DFT results

WSe3 in P4/ncc, No. 130 by GFN1-xTB (tight binding) (remark: doubtful: it relaxed to a cell whose proportions differ from the given one's by over 8%) => volume 26.1 Å³/atom
AuAsP2S7 in C2, No. 5 by PBE (remark: doubtful: it relaxed to a cell whose proportions differ from the given one's by over 8%) => volume 27.4 Å³/atom
Ti2CSi in R-3m, No. 166 by PBE => volume 13.1 Å³/atom
VTiTa3C5 in I4mm, No. 107 by MACE-MPA-0 (machine-learned potential) => volume 10.6 Å³/atom
GeSiO4 in Cmmm, No. 65, +3% biaxial strain in the (001) plane by PET-OMAD-S+D3(BJ) (machine-learned potential) => volume 8.9 Å³/atom
Ga3InN2As2 in Pm, No. 6 by MACE-MPA-0 (machine-learned potential) => volume 18.4 Å³/atom
CdHg2Te3 in C2, +1.5% uniaxial strain along [100] by PBEsol => volume 30.2 Å³/atom
Sc3YLu2O9 in P3m1, No. 156, -1.5% biaxial strain in the (0001) plane by PET-MAD-S 1.6 (machine-learned potential) => volume 11.8 Å³/atom
GeScSbSe4 in I-4m2 by PBEsol => volume 24.2 Å³/atom
WSnO5 in I4mm, No. 107, at 9 GPa by SevenNet-l3i5 (machine-learned potential) => volume 17.4 Å³/atom
Al8O8TeSe3 in C2/m by PET-OMAD-S (machine-learned potential) => volume 15.4 Å³/atom
wurtzite CuCl, +1.5% biaxial strain in the (0001) plane by PBE => volume 20.4 Å³/atom; vs experiment: unstrained CuCl (P63mc): volume = 21.25 Å³/atom (diffraction)
NbPb2ScO6 in Amm2, No. 38, -0.5% biaxial strain in the (001) plane by r2SCAN => volume 13.9 Å³/atom
ZnP4 in P41212, No. 92 by r2SCAN => volume 18.2 Å³/atom
PtNi2Co2Si3 in Pm, No. 6 by PBE => volume 12.4 Å³/atom
MoZrN2 in P-3m1, No. 164, +2% uniaxial strain along [1-100] by MACE-MPA-0 (machine-learned potential) => volume 11.5 Å³/atom
MoPbO3 in Pm-3m, No. 221, at 20 GPa by WC => volume 11.7 Å³/atom
Mg3PdCo8 in P-4m2 by PBEsol => volume 12.5 Å³/atom
AlGaSc2O6 in R3, No. 146 by PBE => volume 10.7 Å³/atom
In9Co2K in P6/mmm, No. 191 by r2SCAN => volume 23.4 Å³/atom; vs experiment: volume = 23.63 Å³/atom (293 K, diffraction)
V5B2Si T2 phase, -2% uniaxial strain along [110] by PBE => volume 11.1 Å³/atom; vs experiment: unstrained V5B2Si (I4/mcm): volume = 11.38 Å³/atom (diffraction)
In3PAs2 in I-4m2, No. 119 by r²SCAN+rVV10 => volume 27.3 Å³/atom
Au3Ag3Sn2 in Amm2, -1.2% biaxial strain in the (001) plane by LDA => volume 17.7 Å³/atom
Al2CuNi in P4/mmm, No. 123 by MACE-MPA-0 (machine-learned potential) => volume 12.5 Å³/atom
Ru2WTi in P4/mmm, No. 123 by PBE => volume 14.9 Å³/atom
Ge5Si9 in R3m, No. 160 by PBEsol => volume 20.9 Å³/atom
In2SeS in P-6m2, No. 187 by r²SCAN+D4 => volume 28.3 Å³/atom
Co2Zr in Fd-3m, No. 227 by PBEsol => volume 13.1 Å³/atom; vs experiment: volume = 13.89 Å³/atom (diffraction)
NiCo4Si10 in I4/mmm, No. 139, -2% biaxial strain in the (110) plane by PET-OMat-S (machine-learned potential) => volume 12.7 Å³/atom
rock-salt CaS in Fm-3m, at 1 GPa by PBEsol => volume 22.0 Å³/atom; vs experiment: CaS (Fm-3m) at ambient pressure: volume = 23.03 Å³/atom (diffraction)
LaPd2Al3 in P6/mmm by PET-OMat-S (machine-learned potential) => volume 18.8 Å³/atom; vs experiment: volume = 18.51 Å³/atom (diffraction)
TiZrBa2O6 in Pmm2, No. 25, +3% biaxial strain in the (001) plane by rigid-ion Morse (force field) (remark: doubtful) => volume 14.4 Å³/atom